First-principles data

According to PET-MAD-S 1.6+D3(BJ) (machine-learned potential), C20H18 (C2) (+3.6% biaxial strain in the (001) plane) has a volume of 9.1 A^3/atom. In the lab, unstrained C20H18 (C2) shows a volume of 9.16 Å³/atom (130 K, diffraction).